With DFT (r2SCAN), we obtain for LaCo2Ge2 (I4/mmm, #139) a V/N of 17.0 Å³ per atom.
Calculations on Co2PdFe9 (P4/mmm) with DFT (PBEsol) yield a V/N of 11.5 Å³ per atom.
Calculations on V2Rh3 (I4/mmm) with DFT (PBEsol) yield a V/N of 13.3 Å³ per atom.
With PET-OMat-S+D3(BJ) (machine-learned potential), we obtain for C3I3As3 (R-3c) (at 3 GPa) a V/N of 24.1 Å³ per atom.
Calculations on Ba3Au4In2 (C2/m, #12) (uniaxial strain ∥ [010]: -0.8%) with PET-OMAD-S (machine-learned potential) yield a V/N of 28.1 Å³ per atom.
In the lab, C4H12CuN2O6 (C2/c) shows a volume of 8.51 Å³/atom (diffraction). Calculations on C4H12CuN2O6 (C2/c, #15) with vdW-DF-C09 yield a V/N of 7.6 Å³ per atom.
With DFT (PBEsol), we obtain for PbGe4 (R-3m, #166) a V/N of 25.6 Å³ per atom.
Calculations on Ga4BAs2Sb3 (Imm2, #44) with SevenNet-0+D3(BJ) (machine-learned potential) yield a V/N of 23.4 Å³ per atom.
Calculations on KLaCl4 (P4/mmm, #123) with hybrid DFT (HSE06) yield a V/N of 29.5 Å³ per atom.
Calculations on Al5InP2As4 (P3m1, #156) (uniaxial strain ∥ [1-100]: -1%) with GFN1-xTB (tight binding) yield a V/N of 22.1 Å³ per atom.
With r2SCAN+D3(BJ), we obtain for CsAg2PS4 (I-42m, #121) a V/N of 23.8 Å³ per atom.
When unstrained WCo3 (P63/mmc) is measured, the volume is 11.69 Å³/atom (diffraction). With hybrid DFT (HSE06), we obtain for D019 WCo3 ((0001) in-plane biaxial strain of -1.2%) (remark: doubtful) a V/N of 11.3 Å³ per atom.